Benchmark for γ-MnO2 (C2/m)

### Volume
| source | value | notes |
|---|---|---|
| DFT-PBE | 9.87 Å³/atom | calculated |
| DFT-r2SCAN | 9.6 Å³/atom | calculated |
| DFT-HSE06 | 9.56 Å³/atom | calculated |
| r2SCAN+U | 9.69 Å³/atom | calculated |
| expt. | 9.73 Å³/atom | diffraction |